TiTaNbN3 (space group P3m1) by PET-OMAD-S (machine-learned potential) -> elastic stiffness c44 187.6 GPa
hexagonal Ni3 Pd1 (space group P63/mmc, #194) by MEAM (force field) -> average volume per atom 12.1 Å^3/atom
orthorhombic Nb2 O6 Sr1 Ta1 (space group Amm2, #38), (100) in-plane biaxial strain of -1% by DFT-r2SCAN -> calculated bandgap energy 0.00 eV
cubic nickel(II) chloride (space group Fm-3m, #225) by DFT (LDA) -> average volume per atom 16.9 Å^3/atom [experimental value: NiCl2 (R-3m): volume 20.31 Å³/atom (diffraction)]
rhombohedral Co1 Mo2 Ni1 Si2 (space group R-3m, #166), uniaxial strain ∥ [11-20]: +0.75% by DFT-PBEsol -> average volume per atom 14.3 Å^3/atom
Al3B4N7 (space group Cm), at 2 GPa by r2SCAN+rVV10 -> effective mass of electrons 0.56 m_0
Al2AsSb (space group P-4m2), -1% biaxial strain in the (001) plane by DFT-PBE (remark: without LO-TO splitting) -> top zone-centre optical mode 354 1/cm
PdCrO2 (space group C2/m), -2.25% biaxial strain in the (010) plane, other dimensions held by DFT-PBE -> magnetic moment per atom 0.00 μ_B/atom
CuPt-ordered InAlP2 by GFN1-xTB (tight binding) -> energy measured from that of the P3m1 ordering with an unlike-pair fraction of 17% -106.3 meV/atom
scandium aluminate perovskite (space group Pnma, #62) by MACE-MPA-0 (machine-learned potential) -> average volume per atom 9.5 Å^3/atom [experimental value: volume 9.30 Å³/atom (293 K, diffraction)]
trigonal Ge1 S7 Sb1 Sc3 (space group P3m1, #156) by DFT-r2SCAN -> effective mass of electrons 1.45 m_0
tetragonal N8 Si5 Zr1 (space group I-4, #82), constrained to the GeSi5N8 lattice by B3LYP -> calculated Eg^dir 5.484 eV
Sr2YCr3O8 (space group P4/mmm) by PBE+U -> ΔEf -2.82 eV atom⁻¹
V2PbGe (space group Pmmm) by DFT-PBEsol -> calculated bandgap energy 0.00 eV
K3RbCr2O8 (space group P-3m1) by DFT-PBE (remark: doubtful) -> ΔEf -2.00 eV atom⁻¹
titanium disulfide, atomically thin sheet, constrained to the SnS2 lattice by DFT-HSE06 -> calculated bandgap energy 1.54 eV
orthorhombic Ag3 Ni3 Sn2 (space group Pmm2, #25) by SevenNet-0 (machine-learned potential) -> lowest Γ-point phonon frequency excluding acoustic modes (imaginary reported as negative) 42.46 1/cm
trigonal Cd1 Mn1 Te2 (space group P-3m1, #164), uniaxial strain ∥ [0001]: -2% by MACE-MPA-0 (machine-learned potential) -> average volume per atom 27.0 Å^3/atom
orthorhombic Au2 P1 Pb1 Sb1 (space group Amm2, #38), (001) in-plane biaxial strain of +3% by SevenNet-l3i5 (machine-learned potential) -> average volume per atom 27.1 Å^3/atom
rhombohedral As1 Ga1 In1 Sb1 (space group R3m, #160) by DFT-r2SCAN -> D_calc 5.467 g/cm^3, average nearest-neighbor distance 2.620 Å, lattice parameter along the a axis 4.328 Å, c-axis lattice parameter 21.41 Å, mean distance d_avg of the 4 nearest atoms from the Sb site 2.724 Å
double perovskite MgBa2TeO6 by SevenNet-l3i5 (machine-learned potential) -> lowest Γ-point phonon frequency excluding acoustic modes (imaginary reported as negative) 117.0 1/cm
Sr2SnTiO6 (space group Fm-3m), +2.4% uniaxial strain along [110] by RPBE -> calculated bandgap energy 3.10 eV
cubic calcium stannate by DFT-PBE -> average volume per atom 13.4 Å^3/atom [experimental value: volume 10.97 Å³/atom (diffraction)]
fluorite titanium dioxide (space group Fm-3m, #225) by DFT-PBE -> hole eff. mass (directional harmonic avg.) 0.575 m_0 [experimental value: TiO2 (anatase, I41/amd): hole mass 0.8 m_e (298 K)]
zircon-type cerium vanadate by DFT-r2SCAN -> largest local magnetic moment (spin contribution) 0.799 μB
tetragonal Mo1 O1 Se1 (space group P4/nmm, #129) by DFT-PBEsol -> average volume per atom 14.9 Å^3/atom
ZrSe2 (space group P-3m1) by PBE+rVV10L -> calculated bandgap energy 0.22 eV [experimental value: band gap 1.18 eV]
tetragonal Co6 Ta1 W1 (space group P4/mmm, #123), uniaxial strain ∥ [110]: -1.2% by DFT-PBE -> lattice parameter along the a axis 3.593 Å, c-axis lattice parameter 7.265 Å, D_calc 12.72 g/cm^3, average nearest-neighbor distance 2.524 Å, distance from tantalum to the closest atom in its first coordination shell 2.524 Å, distance from Ta to its farthest first-shell neighbor 2.586 Å
orthorhombic Cu1 Ge2 N3 (space group Cmc21, #36), (001) in-plane biaxial strain of -0.8% by revPBE+D3(BJ) -> electronic density of states near the Fermi level (within about 0.4 eV) 0.044 states/eV per atom
monoclinic Si2 Ti1 Zr1 (space group P21/m, #11) by DFT-PBE -> D_calc 4.934 g/cm^3, average nearest-neighbor distance 2.550 Å, lattice parameter along the a axis 5.183 Å, unit-cell parameter b 3.724 Å, c-axis lattice parameter 6.811 Å, conventional-cell β 91.18 °
TaSnTe4, sheet by DFT-PBEsol (remark: doubtful) -> electronic density of states near the Fermi level (within about 0.2 eV) 0.293 states/eV per atom
cubic strontium stannate (space group Pm-3m, #221), under an applied pressure of 10 GPa by DFT-PBEsol -> lattice parameter along the a axis 3.981 Å, D_calc 6.693 g/cm^3, average nearest-neighbor distance 2.155 Å, distance from strontium to the closest atom in its first coordination shell 2.815 Å, distance from Sr to its farthest first-shell neighbor 2.815 Å, volumetric change -5.382 % [experimental value: SrSnO3 (perovskite, Pnma) at ambient pressure: density 6.434 g/cm³ (from unit-cell volume)]